Simulation summary

Formula, Symmetry, measured, Functional, Remark, Result
cubic TiNb intermetallic, Fd-3m, -, r2SCAN, -, D_calc 6.667 g/cm^3; average nearest-neighbor distance 2.835 Å; lattice constant a 6.546 Å; average of the 8 shortest interatomic distances from the Ti site 2.835 Å
cubic CoMnCr4Se8 (cobalt manganese chromium selenide), F-43m, -, r2SCAN, not the ground state, D_calc 5.347 g/cm^3; average nearest-neighbor distance 2.484 Å; lattice constant a 10.58 Å; average of the 4 shortest interatomic distances from the Co site 2.437 Å
rhombohedral KI2 (potassium iodide), R-3m, -, r2SCAN, -, D_calc 2.863 g/cm^3; average nearest-neighbor distance 3.207 Å; lattice constant a 5.641 Å; unit-cell parameter c 36.98 Å; mean radius of the first coordination shell around the iodine site 3.092 Å
rhombohedral NaLi2BiI6 (sodium lithium bismuth iodide), R3, -, HSE06, -, D_calc 4.632 g/cm^3; average nearest-neighbor distance 3.006 Å; lattice constant a 7.697 Å; unit-cell parameter c 21.11 Å; average of the 4 shortest interatomic distances from the I site 3.098 Å
InHI, Immm, -, PBEsol, -, D_calc 4.687 g/cm^3; average nearest-neighbor distance 2.341 Å; lattice constant a 4.716 Å; unit-cell edge length b 4.822 Å; average of the 9 shortest interatomic distances from the I site 3.369 Å
tetragonal NbVCo2Sb2 (niobium vanadium cobalt antimonide), P-4m2, -, r2SCAN, -, D_calc 8.178 g/cm^3; average nearest-neighbor distance 2.542 Å; lattice constant a 4.169 Å; unit-cell parameter c 5.902 Å; average of the 4 shortest interatomic distances from the Nb site 2.517 Å
rhombohedral La2GaNiO6 (lanthanum gallium nickel oxide), R-3, -, PBEsol, -, D_calc 7.336 g/cm^3; average nearest-neighbor distance 2.035 Å; lattice constant a 5.483 Å; unit-cell parameter c 13.10 Å; average of the 6 shortest interatomic distances from the Ga site 1.963 Å
Sr2Cu2NiO2Se2, I4/mmm, "a = 4.026, c = 18.406 Å (tetragonal Sr2Mn3Sb2O2 type, 300 K, combined synchrotron X-ray and neutron powder diffraction)", r2SCAN, -, D_calc 6.104 g/cm^3; average nearest-neighbor distance 2.331 Å; lattice constant a 3.922 Å; unit-cell parameter c 19.49 Å; average of the 4 shortest interatomic distances from the Ni site 1.961 Å
Ta2WCN2, Cm, -, r2SCAN, -, D_calc 15.16 g/cm^3; average nearest-neighbor distance 2.197 Å; lattice constant a 7.672 Å; unit-cell edge length b 2.931 Å; unit-cell parameter c 5.839 Å; lattice angle β of the conventional cell 102.2 degrees
cubic NiGe2 (nickel germanide), Fm-3m, -, r2SCAN, -, D_calc 7.393 g/cm^3; average nearest-neighbor distance 2.460 Å; lattice constant a 5.680 Å; average of the 4 shortest interatomic distances from the Ge site 2.460 Å
tetragonal LiZnPSe4, I-4, -, r2SCAN, -, D_calc 3.992 g/cm^3; average nearest-neighbor distance 2.298 Å; lattice constant a 6.075 Å; unit-cell parameter c 9.449 Å; mean radius of the first coordination shell around the selenium site 2.215 Å
orthorhombic Sc2Mn3RuSi4 (scandium manganese ruthenium silicide), C222, -, r2SCAN, -, D_calc 5.162 g/cm^3; average nearest-neighbor distance 2.469 Å; lattice constant a 5.376 Å; unit-cell edge length b 10.44 Å; unit-cell parameter c 5.369 Å; average distance from Mn to its 4 nearest neighbors 2.386 Å
V6PtMg, Pm-3, -, r2SCAN, -, D_calc 7.791 g/cm^3; average nearest-neighbor distance 2.445 Å; lattice constant a 4.819 Å; average of the 12 shortest interatomic distances from the Mg site 2.705 Å
Ca2Zn3Se3TeS, Cm, -, HSE06, -, D_calc 4.300 g/cm^3; average nearest-neighbor distance 2.505 Å; lattice constant a 15.47 Å; unit-cell edge length b 4.188 Å; unit-cell parameter c 11.02 Å; lattice angle β of the conventional cell 133.3 degrees
orthorhombic CaYAgSSe2, Cmcm, -, r2SCAN, -, D_calc 5.040 g/cm^3; average nearest-neighbor distance 2.668 Å; lattice constant a 4.064 Å; unit-cell edge length b 13.31 Å; unit-cell parameter c 10.40 Å; average of the 11 shortest interatomic distances from the Ca site 3.309 Å
tetragonal Ga5PAs4, I-4m2, -, r2SCAN, -, D_calc 5.075 g/cm^3; average nearest-neighbor distance 2.429 Å; lattice constant a 3.979 Å; unit-cell parameter c 28.07 Å; average of the 4 shortest interatomic distances from the Ga site 2.435 Å